hexagonal Ti₂GaN (titanium gallium nitride) (space group P6₃/mmc, hexagonal); r2SCAN meta-GGA; lattice constant a 2.998 Å; lattice constant c 13.253 Å; vs observed: a = 3, c = 13.3 Å
CeSn3 (space group Pm-3m); BLYP; lattice constant a 4.873 Å; vs observed: a = 4.722 Å (ordered Cu3Au type)
monoclinic ZnAs₂; PBE+D3; lattice constant a 9.268 Å; lattice constant b 7.657 Å; lattice constant c 8.004 Å; cell angle β 102.48 degrees; vs observed: a = 9.287, b = 7.691, c = 8.01 Å (X-ray diffraction, on the paper's own axes)
rocksalt CaO (space group Fm-3m, cubic); r²SCAN+D4; lattice constant a 4.784 Å; vs observed: a = 4.81 Å (powder, X-ray diffraction)